Calculated properties

V$_2$OsO$_6$ [P4$_2$/mnm]
functional: PBE+U
mean atomic volume: 10.7 A^3/atom

lithium nickel oxide [P4/mmm], biaxial ε$_∥$ = +1.5%, (110) plane
functional: GGA-PBEsol
mean atomic volume: 7.8 A^3/atom

Pd3Ru2PtSi3 [Amm2], -1% biaxial strain in the (001) plane
functional: GGA-PBE
mean atomic volume: 14.4 A^3/atom

LiCaVO$_4$ [Cmcm]
functional: PBE+U
mean atomic volume: 13.2 A^3/atom

Li$_3$Fe$_4$ZnO$_8$ [P$\bar{1}$]
functional: PBE+U
mean atomic volume: 9.6 A^3/atom

Fe2Co7Ni [P3m1], +1.5% biaxial strain in the (0001) plane
functional: MEAM (force field)
mean atomic volume: 11.4 A^3/atom

rock salt rubidium chloride
functional: PET-OMAD-S (machine-learned potential)
mean atomic volume: 35.0 A^3/atom
measured: volume 35.60 Å³/atom (diffraction)

ilmenite lithium niobate, biaxial ε$_∥$ = -1.2%, (0001) plane
functional: PET-OMat-S (machine-learned potential)
mean atomic volume: 11.4 A^3/atom
measured: unstrained LiNbO3 (R-3): volume 11.26 Å³/atom (diffraction)

YbMg$_2$Sb$_2$ [P$\bar{3}$m1], biaxial ε$_∥$ = -1.5%, (0001) plane
functional: GGA-PBEsol
mean atomic volume: 26.9 A^3/atom
measured: unstrained YbMg2Sb2 (P-3m1): volume 28.24 Å³/atom (diffraction)

Al$_2$GeSiO$_7$ [Cm]
functional: rigid-ion Morse (force field)
mean atomic volume: 10.3 A^3/atom

ordered GaP$_{0.5}$As$_{0.5}$ [P3m1]
functional: r²SCAN
mean atomic volume: 21.5 A^3/atom

ordered Ta$_{0.25}$Nb$_{0.75}$N [P$\bar{6}$m2], uniaxially strained by +1.6% along [11$\bar{2}$0]
functional: GGA-PBE
mean atomic volume: 10.8 A^3/atom

HgSnSeTe [P-6m2]
functional: rev-vdW-DF2
mean atomic volume: 32.0 A^3/atom

ordered Sn$_{0.0625}$Si$_{0.9375}$ [Amm2]
functional: GGA-PBEsol
mean atomic volume: 20.9 A^3/atom

Li$_2$Mn$_3$AsO$_8$ [C2/m]
functional: PBE+U
mean atomic volume: 10.8 A^3/atom

rutile NbO2 [P42/mnm], at 6 GPa
functional: PET-OMat-S (machine-learned potential)
mean atomic volume: 12.0 A^3/atom
measured: NbO2 (I41/a) at ambient pressure: volume 11.72 Å³/atom (diffraction)

PbSnTe$_2$ [Pmma], biaxial ε$_∥$ = +0.5%, (001) plane
functional: r²SCAN
mean atomic volume: 34.4 A^3/atom

α-lithium aluminum oxide
functional: PET-MAD-S 1.6 (machine-learned potential)
mean atomic volume: 7.9 A^3/atom
measured: LiAlO2 (P41212): volume 10.43 Å³/atom (345 K, diffraction)

Pd$_3$Ni$_5$Si$_8$ [Pm], biaxial ε$_∥$ = +3%, (010) plane
functional: GGA-PBE
mean atomic volume: 13.4 A^3/atom

Li2BiNbO6 [P4/m]
functional: MACE-MPA-0 (machine-learned potential)
mean atomic volume: 12.6 A^3/atom

In4Sb3As [P-43m]
functional: PET-MAD-S 1.6 (machine-learned potential)
mean atomic volume: 33.2 A^3/atom

In2AsSb [P-4m2]
functional: PET-OMat-S (machine-learned potential)
mean atomic volume: 33.0 A^3/atom

Si [Ia-3]
functional: GFN1-xTB (tight binding)
mean atomic volume: 20.2 A^3/atom
measured: volume 18.26 Å³/atom (diffraction)

Fe$_2$Pt$_3$Ni$_3$ [P4mm]
functional: GGA-PBEsol
mean atomic volume: 12.6 A^3/atom

BaTiIr$_6$Si$_4$ [P6/mmm]
functional: GGA-PBEsol
mean atomic volume: 16.2 A^3/atom

ordered GaAs$_{0.75}$P$_{0.25}$ [P$\bar{4}$3m]
functional: GFN1-xTB (tight binding)
mean atomic volume: 23.6 A^3/atom

ordered Si$_{0.5}$Sn$_{0.5}$ [I$\bar{4}$m2], external pressure of 6 GPa
functional: r²SCAN
mean atomic volume: 20.1 A^3/atom

IrRh$_2$ [P$\bar{3}$m1]
functional: PET-MAD-S 1.6 (machine-learned potential)
mean atomic volume: 13.9 A^3/atom

CdMn$_4$S$_5$ [R$\bar{3}$m], biaxial ε$_∥$ = +0.75%, (0001) plane
functional: GGA-PBEsol
mean atomic volume: 16.2 A^3/atom

Cd2SnZnO4 [Pm], -2.4% biaxial strain in the (001) plane
functional: MACE-MPA-0+D3(BJ) (machine-learned potential)
mean atomic volume: 14.7 A^3/atom

Pd2Si [I4/mmm]
functional: r²SCAN
mean atomic volume: 15.4 A^3/atom
measured: Pd2Si (P-62m): volume 13.94 Å³/atom (diffraction)

lead(II) oxide [P6$_3$/mmc]
functional: MACE-MPA-0 (machine-learned potential)
mean atomic volume: 18.1 A^3/atom
measured: PbO (P4/nmm): volume 19.64 Å³/atom (diffraction)